{"compound": "ZrSe2Br2", "space_group": "C2/m", "system": "-3.6% biaxial strain in the (001) plane", "method": "rVV10", "strain-induced change in total energy [meV/atom]": 21.05, "average in-plane stress (tensile positive) [GPa]": -3.543}
{"compound": "PdKCsCl4", "space_group": "Pmmm", "system": "(001) plane strained biaxially by -1.5%", "method": "B3PW91", "theoretical Eg^dir [eV]": 3.506}
{"compound": "Ni2RuMo", "space_group": "I4/mmm", "method": "LAK", "average DOS within approximately ±0.2 eV of the Fermi level [states/eV per atom]": 1.378, "average band velocity magnitude at EF [10⁵ m/s]": 2.490}
{"compound": "Ti4C5", "space_group": "I4/m", "system": "on the lattice of Ti4N5", "method": "AM05", "average DOS within approximately ±0.2 eV of the Fermi level [states/eV per atom]": 0.360}
{"compound": "CuAu-ordered AlCuSe2", "system": "uniaxial strain ε = -0.8% along [110]", "method": "DFT-LDA", "strain-induced change in total energy [meV/atom]": 0.158, "axial stress under uniaxial loading (tensile positive) [GPa]": -0.324}
{"compound": "V4Ta2CN2", "space_group": "C2", "system": "fixed Ta2Nb4CN2 cell", "method": "BEEF-vdW", "average DOS within approximately ±0.2 eV of the Fermi level [states/eV per atom]": 0.616}
{"compound": "Nb2ReZn", "space_group": "P4/mmm", "method": "r2SCAN+rVV10", "theoretical VBM–CBM gap [eV]": 0.00}
{"compound": "ZnCdS2", "space_group": "R3m", "system": "uniaxial strain ε = -0.8% along [0001]", "method": "r2SCAN0", "theoretical Eg^dir [eV]": 3.429}
{"compound": "CaSrI4", "space_group": "P2/m", "method": "HSE06+D3", "distance from iodine to the closest atom in its first coordination shell [angstrom]": 3.154, "longest I–X distance (X = first-shell neighbor) [angstrom]": 3.280}
{"compound": "Sn6S5Te", "space_group": "C2/m", "method": "DFT (PBEsol)", "theoretical VBM–CBM gap [eV]": 0.00}
{"compound": "PdB", "space_group": "P-3m1", "method": "PET-OMAD-S (machine-learned potential)", "C44 [GPa]": 68.72, "Poisson's ratio νH in the Hill approximation": 0.312, "speed of sound (longitudinal, polycrystalline) [km s⁻¹]": 5.604, "S-wave velocity of the polycrystalline material [km s⁻¹]": 2.932, "θD from elastic constants [K]": 441.3}
{"compound": "InNi2Sb", "space_group": "P-6m2", "method": "DFT (PBEsol)", "ρ(300 K) [μΩ·cm]": 7.2}
{"compound": "HfSe2", "space_group": "R-3m", "system": "(0001) plane strained biaxially by -3%", "method": "DFT-LDA", "mean atomic volume [Å³ per atom]": 23.1}
{"compound": "Pt2Zr2S2Te5Se", "space_group": "Cm", "method": "DFT (PBEsol)", "mean atomic volume [Å³ per atom]": 24.1}
{"compound": "ThNa2P2", "space_group": "P-3m1", "method": "DFT (PBEsol)", "incompressibility [GPa]": 50}
{"compound": "InAl3Zn2O8", "space_group": "R-3m", "method": "WC", "theoretical Eg^dir [eV]": 2.933}
{"compound": "delafossite InAgO2", "space_group": "R-3m", "system": "uniaxial strain ε = -2% along [11-20]", "method": "mBEEF", "theoretical Eg^dir [eV]": 1.527, "lab value": "unstrained InAgO2 (3-layer polytype, R-3m): smallest direct gap 3.0 eV (powder, diffuse reflectance)"}
{"compound": "Ba5Te3SSe", "space_group": "Cm", "method": "SevenNet-0 (machine-learned potential)", "arithmetic mean of the Voigt and Reuss shear moduli [GPa]": 11.45, "Hill-averaged Young's modulus [GPa]": 30.83, "Poisson's ratio νH in the Hill approximation": 0.347, "speed of sound (longitudinal, polycrystalline) [km s⁻¹]": 3.151, "S-wave velocity of the polycrystalline material [km s⁻¹]": 1.526, "θD from elastic constants [K]": 149.4}
{"compound": "AlTlS2", "space_group": "I4/mcm", "method": "AM05", "softest optical mode frequency at q = 0 (negative if unstable) [cm⁻¹]": -48.69}
{"compound": "Al2RhZr", "space_group": "P4/mmm", "method": "DFT (PBEsol)", "θD from elastic constants [K]": 415.6}
{"compound": "Pb2VBr6", "space_group": "C2/m", "system": "fixed VPb2I6 cell", "method": "r2SCAN+rVV10", "avg. NN distance rNN [angstrom]": 2.816, "average Br-site bond length (3 nearest neighbors) [angstrom]": 2.966}
{"compound": "delafossite AlAgO2", "space_group": "R-3m", "system": "sheared by +4.5% between the [0001] and [11-20] axes", "method": "WC", "theoretical Eg^dir [eV]": 2.786}
{"compound": "Ti3ZrTa4Si4", "space_group": "C2/m", "method": "DFT (PBEsol)", "remark": "doubtful: it relaxed to a cell whose proportions differ from the given one's by over 8%", "mean atomic volume [Å³ per atom]": 15.8}
{"compound": "cotunnite-type PbBr2", "space_group": "Pnma", "method": "DFT (PBEsol)", "arithmetic mean of the Voigt and Reuss shear moduli [GPa]": 7.39, "Hill-averaged Young's modulus [GPa]": 20.00, "Poisson's ratio νH in the Hill approximation": 0.353, "speed of sound (longitudinal, polycrystalline) [km s⁻¹]": 2.186, "S-wave velocity of the polycrystalline material [km s⁻¹]": 1.041}
{"compound": "PdLiCsF6", "space_group": "P312", "method": "DFT (PBEsol)", "incompressibility [GPa]": 25}
{"compound": "Al2CuLiSeTe3", "space_group": "P1", "method": "DFT (PBEsol)", "harmonic mean of the directional hole effective masses [mₑ]": 0.375, "arithmetic mean of the Voigt and Reuss shear moduli [GPa]": 19.48, "Hill-averaged Young's modulus [GPa]": 51.09, "ω_max(Γ) of the simulation cell [cm⁻¹]": 374.9, "ΔH_mix relative to Cu2Al2SeTe3 (C2) and Li2Al2SeTe3 (C2) [meV/atom]": 7.740, "Poisson's ratio νH in the Hill approximation": 0.311}
{"compound": "AlSc2N3", "space_group": "Immm", "method": "r2SCAN meta-GGA", "mean atomic volume [Å³ per atom]": 10.5}
{"compound": "Ni5Co", "space_group": "Cmmm", "method": "PET-OMat-S (machine-learned potential)", "incompressibility [GPa]": 197}
{"compound": "PtRh", "space_group": "P4/nmm", "method": "r2SCAN meta-GGA", "mean atomic volume [Å³ per atom]": 14.5}
{"compound": "Pt3V5", "space_group": "P-4m2", "method": "rev-vdW-DF2", "remark": "doubtful: it includes the strain energy of another functional's geometry", "formation energy per atom [eV per atom]": -0.45}
{"compound": "BeCuAgSnTe4", "space_group": "I-4", "method": "HSE06 hybrid DFT", "formation energy per atom [eV per atom]": -0.30}
{"compound": "GaAu2Ba", "space_group": "R-3m", "system": "fixed BaCu2Ga cell", "method": "DFT (PBEsol)", "ρ(300 K) [μΩ·cm]": 16.9}